Calculations on Ni₆FeMn (P4/mmm, tetragonal) ((001)-plane biaxial strain: -1.2%) with PBE yield an a of 4.966 angstrom, a cell parameter along the c axis of 3.608 angstrom, a ρ of 8.639 g/cm^3, a mean nearest-neighbor separation of 2.472 angstrom, a minimum first-shell distance around Ni of 2.461 angstrom and a longest Ni bond length in the first coordination shell of 2.528 angstrom.

As measured, Zr6Ba2BCl17 (I4/m) at ambient pressure has a = 11.473, c = 9.881 Å (diffraction). With PBEsol, we obtain for Zr₆Ba₂BCl₁₇ (I4/m, tetragonal) (at a pressure of 1.5 GPa) an a of 11.18 angstrom, a cell parameter along the c axis of 9.753 angstrom, a ρ of 3.909 g/cm^3, a mean nearest-neighbor separation of 2.517 angstrom, a minimum first-shell distance around B of 2.275 angstrom and a longest B bond length in the first coordination shell of 2.295 angstrom.

Calculations on TaNb₂TiC₄ (P2/m, monoclinic) (uniaxially strained by +1.2% along [010]) with r2SCAN yield an a of 5.423 angstrom, a lattice constant b of 3.177 angstrom, a cell parameter along the c axis of 5.434 angstrom, a ρ of 8.710 g/cm^3, a mean nearest-neighbor separation of 2.209 angstrom and a minimum first-shell distance around Ti of 2.195 angstrom.

With PBE+U, we obtain for Sn₄CoGd (Pmma, orthorhombic) an a of 9.592 angstrom, a lattice constant b of 4.108 angstrom and a cell parameter along the c axis of 7.386 angstrom.